With DFT-LDA, we obtain for MgRbSb (P4/nmm) a computed lowest direct bandgap of 1.085 eV. Calculations on YFrSe₂ (R3̄m) (+1.6% uniaxial strain along [11-20], other dimensions held) with ωB97X yield a computed lowest direct bandgap of 7.086 eV. With MS2, we obtain for Zn₂MgBeS₄ (P4̄2m) (-1% biaxial strain in the (100) plane) a computed lowest direct bandgap of 3.401 eV. Calculations on GaAuS₂ (P4₂/m) (on the lattice of AuAlS2) with HSE yield a computed lowest direct bandgap of 4.157 eV. Calculations on Sc₃AsS₂Se₄ (Cm) with r²SCAN yield a computed lowest direct bandgap of 1.246 eV. Calculations on CaMgTe2 (Cmcm) with HSE yield a computed lowest direct bandgap of 2.417 eV. Calculations on Al₂GaBSb₄ (Amm2) with HSE yield a computed lowest direct bandgap of 0.341 eV. Calculations on ordered AlP₀.₅Sb₀.₅ (R3m) (at 1 GPa) with SOGGA11-X yield a computed lowest direct bandgap of 2.774 eV. With r²SCAN+SOC, we obtain for GaBPSb (I2₁2₁2₁) a computed lowest direct bandgap of 0.329 eV. Calculations on AlB4N3P2 (R3m) (-2% biaxial strain in the (0001) plane) with HSE yield a computed lowest direct bandgap of 2.155 eV. Calculations on cubic tin dioxide (Pa3̄) with LAK yield a computed lowest direct bandgap of 1.825 eV. When SnO2 (rutile, P42/mnm) is measured, the band gap is 3.5 eV. With GGA-PBEsol, we obtain for Zn4AsPN6 (Cm) (+2% biaxial strain in the (010) plane) a computed lowest direct bandgap of 2.074 eV. With HSE03, we obtain for NbKS₂ (P6̄m2) a computed lowest direct bandgap of 1.505 eV. With PBEsol0, we obtain for indium monoselenide (R3̄m) a computed lowest direct bandgap of 1.589 eV. Experiment gives InSe (layered) a smallest direct gap of 1.42 eV (optical). Calculations on RbAuICl (R3m) with GW (G0W0@HSE06) yield a computed lowest direct bandgap of 6.564 eV. With HSE06+D3, we obtain for Bi₂OS₂ (P4/nmm) (+6.75% shear strain between [001] and [100]) a computed lowest direct bandgap of 1.108 eV, a total energy per atom referenced to zero strain of 3.933 meV atom⁻¹ and a τ of 0.918 GPa. In experiments on unstrained Bi2OS2 (tetragonal layered, CeOBiS2 type, P4/nmm), the band gap is 0.99 eV (powder, diffuse reflectance). With r²SCAN, we obtain for Zn₂SnSiBiAs₃ (P1) a computed lowest direct bandgap of 0.370 eV. With GW (G0W0@r²SCAN), we obtain for ordered Sn₀.₂Si₀.₈ (C2/m) a computed lowest direct bandgap of 1.001 eV. With GLLB-SC, we obtain for AlBN₂ (Pm) (+2% uniaxial strain along [100]) a computed lowest direct bandgap of 4.623 eV. Calculations on ordered Mg₀.₂Cd₀.₈S (R3m) with rev-vdW-DF2 yield a computed lowest direct bandgap of 1.209 eV. Calculations on SnBi₂CaO₆ (R3) (+1% uniaxial strain along [11-20]) with HSE yield a computed lowest direct bandgap of 4.477 eV. With HISS, we obtain for KGaSSe (R3m) a computed lowest direct bandgap of 2.617 eV. Calculations on BaCaSn (P4/nmm) with HSE12 yield a computed lowest direct bandgap of 0.867 eV. Calculations on cubic calcium hexafluorozirconate (Fm3̄m) (+1.6% biaxial strain in the (001) plane) with DD-RSH-CAM yield a computed lowest direct bandgap of 14.32 eV. Calculations on SnSr₂O₂SeS (Cm) (-1% biaxial strain in the (100) plane) with TASK yield a computed lowest direct bandgap of 3.264 eV. With r²SCAN+D3(BJ)-ATM, we obtain for Pt₃SnS₈ (C2/m) a computed lowest direct bandgap of 1.284 eV. Calculations on InScFr₂I₆ (Fm3̄m) with HSE yield a computed lowest direct bandgap of 2.904 eV. Calculations on ordered Ga₀.₄Al₀.₆P₀.₆Sb₀.₄ (R3m) with HSE03+SOC yield a computed lowest direct bandgap of 0.156 eV. Calculations on PbAgTeF (P4/nmm) (at 3 GPa) with MVS yield a computed lowest direct bandgap of 2.234 eV. With DFT-LDA, we obtain for Al₇As₂Sb₅ (R3m) a computed lowest direct bandgap of 0.357 eV. Calculations on ordered Mg₀.₅Zn₀.₅Se₀.₅S₀.₅ (P1) (+2.4% biaxial strain in the (001) plane, other dimensions held) with DFT-LDA yield a computed lowest direct bandgap of 1.524 eV. With SCAN, we obtain for GaCuBe₂Te₄ (I4̄2m) a computed lowest direct bandgap of 1.615 eV.